First-principles data

We ran rigid-ion Morse (force field) on Sr$_2$ZrSnO$_6$ (P4/m, No. 83) ((110)-plane biaxial strain: +0.5%) and found that its volume is 13.9 Å^3/atom. We ran DFT (PBEsol) on NiPtCd$_2$Al$_8$ (P2/m, No. 10) ((001)-plane biaxial strain: +0.75%) and found that its volume is 18.2 Å^3/atom. We ran DFT (PBE) on Cd$_2$AsCl (P3m1, No. 156) and found that its volume is 30.8 Å^3/atom. We ran BLYP on CaOsS$_3$ (Pm$\bar{3}$m, No. 221) and found that its volume is 22.2 Å^3/atom. We ran PET-MAD-S 1.6 (machine-learned potential) on TiWN$_2$ (P3m1, No. 156) and found that its volume is 9.9 Å^3/atom. When MnNi$_2$P (Fm$\bar{3}$m, No. 225) is calculated with DFT-LDA, the volume is 10.7 Å^3/atom. When rocksalt CsI is calculated with r2SCAN meta-GGA, the volume is 59.1 Å^3/atom. In experiments on CsI (Pm-3m), the volume is 47.62 Å³/atom (diffraction). When Na₂TiMoO₆ (R3) ((0001) biaxial strain, ε = -3%) is calculated with DFT (PBEsol), the volume is 10.8 Å^3/atom. We ran r2SCAN+rVV10 on PbS (F-43m) and found that its volume is 35.5 Å^3/atom. When PbS (Fm-3m) is measured, the volume is 25.98 Å³/atom (200 K, diffraction). When MgZn5O6 (R3) (+1.5% biaxial strain in the (10-10) plane) is calculated with DFT (PBEsol), the volume is 12.0 Å^3/atom. We ran SCAN on MgLaAlO4 (I4mm) and found that its volume is 11.9 Å^3/atom. We ran MACE-MPA-0 (machine-learned potential) on Ru$_2$SiO (P$\bar{6}$m2, No. 187) and found that its volume is 12.1 Å^3/atom.